Calculated properties

rutile MnF2 (P42/mnm), temperature: 300 by r²SCAN (remark: without scattering by spins) => largest principal value of the r2SCAN BTE lattice thermal conductivity tensor at room temperature 8.35 W/(m K), average LTC at room temperature excluding isotope scattering, from r2SCAN Boltzmann transport calculations 6.73 W/(m K), r2SCAN-BTE κl ∥ a at room temperature 5.91 W/(m K), κph(300 K) parallel to b from the Peierls–Boltzmann equation at the r²SCAN level 5.91 W/(m K), lattice contribution to the c-axis thermal conductivity at room temperature from Boltzmann transport theory at the r2SCAN level 8.35 W/(m K); vs experiment: thermal conductivity = 7.7 W/(m K) (single crystal, along a, 300 K)
As1 Ga1 Ge6 (#121), temperature: 300 by r²SCAN => largest principal value of the r2SCAN BTE lattice thermal conductivity tensor at room temperature 36.55 W/(m K), average LTC at room temperature excluding isotope scattering, from r2SCAN Boltzmann transport calculations 38.33 W/(m K), proportion of heat-carrying phonon scattering due to four-phonon interactions in an r2SCAN BTE calculation at room temperature 7.8 %, Λ at κ_cum/κL = 0.5 (r2SCAN phonon BTE, 300 K) 219.9 nm, r2SCAN-BTE κl ∥ a at room temperature 36.55 W/(m K), κph(300 K) parallel to b from the Peierls–Boltzmann equation at the r²SCAN level 36.55 W/(m K)
K1 Sb1 Sn1 (#186), temperature: 300 by r2SCAN+rVV10 => largest principal value of the r2SCAN BTE lattice thermal conductivity tensor at room temperature 2.91 W/(m K), average LTC at room temperature excluding isotope scattering, from r2SCAN Boltzmann transport calculations 2.52 W/(m K), proportion of heat-carrying phonon scattering due to four-phonon interactions in an r2SCAN BTE calculation at room temperature 16.9 %, Λ at κ_cum/κL = 0.5 (r2SCAN phonon BTE, 300 K) 38.4 nm, r2SCAN-BTE κl ∥ a at room temperature 2.91 W/(m K), κph(300 K) parallel to b from the Peierls–Boltzmann equation at the r²SCAN level 2.91 W/(m K)
PtAsP (P213), temperature: 300 by r²SCAN => largest principal value of the r2SCAN BTE lattice thermal conductivity tensor at room temperature 45.23 W/(m K), average LTC at room temperature excluding isotope scattering, from r2SCAN Boltzmann transport calculations 45.85 W/(m K), proportion of heat-carrying phonon scattering due to four-phonon interactions in an r2SCAN BTE calculation at room temperature 2.8 %, Λ at κ_cum/κL = 0.5 (r2SCAN phonon BTE, 300 K) 257.7 nm, r2SCAN-BTE κl ∥ a at room temperature 45.23 W/(m K), κph(300 K) parallel to b from the Peierls–Boltzmann equation at the r²SCAN level 45.23 W/(m K)
Au3 In1 O6 (#148) by r²SCAN => largest principal value of the r2SCAN BTE lattice thermal conductivity tensor at room temperature 28.57 W/(m K)
AlSbO4 (Pbcn) by r²SCAN => largest principal value of the r2SCAN BTE lattice thermal conductivity tensor at room temperature 38.99 W/(m K), lattice heat conductivity over linear thermal expansivity (λ_lat/α) at room temperature with the r2SCAN functional 6.82 MW/m
Cu2 Ge1 Te4 Zn1 (#7), temperature: 300 by r²SCAN => largest principal value of the r2SCAN BTE lattice thermal conductivity tensor at room temperature 7.90 W/(m K), average LTC at room temperature excluding isotope scattering, from r2SCAN Boltzmann transport calculations 7.86 W/(m K), proportion of heat-carrying phonon scattering due to four-phonon interactions in an r2SCAN BTE calculation at room temperature 15.4 %, Λ at κ_cum/κL = 0.5 (r2SCAN phonon BTE, 300 K) 146.5 nm, r2SCAN-BTE κl ∥ a at room temperature 7.79 W/(m K), κph(300 K) parallel to b from the Peierls–Boltzmann equation at the r²SCAN level 7.42 W/(m K); vs experiment: Cu2 Ge1 Te4 Zn1 (I-4): thermal conductivity = 3.8 W/(m K) (295 K, less the electrons' part, lattice part)
Si3(BO3)4 (I-43d), temperature: 300 by r²SCAN => largest principal value of the r2SCAN BTE lattice thermal conductivity tensor at room temperature 1.34 W/(m K), average LTC at room temperature excluding isotope scattering, from r2SCAN Boltzmann transport calculations 1.35 W/(m K), proportion of heat-carrying phonon scattering due to four-phonon interactions in an r2SCAN BTE calculation at room temperature 39.9 %, Λ at κ_cum/κL = 0.5 (r2SCAN phonon BTE, 300 K) 4.2 nm, r2SCAN-BTE κl ∥ a at room temperature 1.34 W/(m K), κph(300 K) parallel to b from the Peierls–Boltzmann equation at the r²SCAN level 1.34 W/(m K)
LuHO (lutetium hydride oxide) (#62) by r²SCAN => largest principal value of the r2SCAN BTE lattice thermal conductivity tensor at room temperature 13.57 W/(m K)
Ba2 Bi2 Ca1 (#36), temperature: 300 by r2SCAN+rVV10 => largest principal value of the r2SCAN BTE lattice thermal conductivity tensor at room temperature 1.28 W/(m K), average LTC at room temperature excluding isotope scattering, from r2SCAN Boltzmann transport calculations 1.06 W/(m K), proportion of heat-carrying phonon scattering due to four-phonon interactions in an r2SCAN BTE calculation at room temperature 8.0 %, Λ at κ_cum/κL = 0.5 (r2SCAN phonon BTE, 300 K) 20.2 nm, r2SCAN-BTE κl ∥ a at room temperature 1.28 W/(m K), κph(300 K) parallel to b from the Peierls–Boltzmann equation at the r²SCAN level 0.89 W/(m K)
Be3SiP2Se2 (P-4m2), temperature: 300, grain: 20 by r²SCAN => largest principal value of the r2SCAN BTE lattice thermal conductivity tensor at room temperature 77.81 W/(m K), average LTC at room temperature excluding isotope scattering, from r2SCAN Boltzmann transport calculations 84.09 W/(m K), proportion of heat-carrying phonon scattering due to four-phonon interactions in an r2SCAN BTE calculation at room temperature 4.9 %, Λ at κ_cum/κL = 0.5 (r2SCAN phonon BTE, 300 K) 154.7 nm, r2SCAN-BTE κl ∥ a at room temperature 77.81 W/(m K), κph(300 K) parallel to b from the Peierls–Boltzmann equation at the r²SCAN level 77.81 W/(m K)
Mo1 O12 Sm6 (#148), temperature: 300 by r²SCAN => largest principal value of the r2SCAN BTE lattice thermal conductivity tensor at room temperature 4.16 W/(m K), average LTC at room temperature excluding isotope scattering, from r2SCAN Boltzmann transport calculations 3.51 W/(m K), proportion of heat-carrying phonon scattering due to four-phonon interactions in an r2SCAN BTE calculation at room temperature 7.9 %, Λ at κ_cum/κL = 0.5 (r2SCAN phonon BTE, 300 K) 53.5 nm, r2SCAN-BTE κl ∥ a at room temperature 3.16 W/(m K), κph(300 K) parallel to b from the Peierls–Boltzmann equation at the r²SCAN level 3.16 W/(m K)